Simulation summary

compound	symmetry	system	functional	result	experiment
CrBr2F	Immm	-	r²SCAN+rVV10	density 4.47 g/cm³; energy above competing phases 27 meV/atom; cohesive energy 3.63 eV/atom	-
N2SeS2O2	C2/c	-	r²SCAN+D4	formation energy -0.10 eV/atom	-
yttrium niobate	I41/amd	-	PBE	calculated least direct gap 4.10 eV	YNbO4 (C2/c): band gap 4.1 eV (powder, absorption edge and luminescence excitation)
CsTl4F5	I-4	-	r2SCAN	volume 23.2 Å³/atom	-
Li3Cr3VO8	C2/m	-	r²SCAN+U	volume 9.4 Å³/atom	-
perovskite KNiF3	Pm-3m	transition: Néel	r²SCAN+rVV10 fit to orders	Curie-Weiss temperature by the fit to orders -491 K; magnon bandwidth by the fit to orders 115 meV; magnon speed by the fit to orders 39.8 km/s	Curie-Weiss temperature -851 K (fit above 650 K)
FeThBr6	P-1	-	r²SCAN+U	magnetic moment 0.00 μB/atom	-
La3Th4Pt3	P63mc	-	r2SCAN	magnetic moment 0.00 μB/atom	-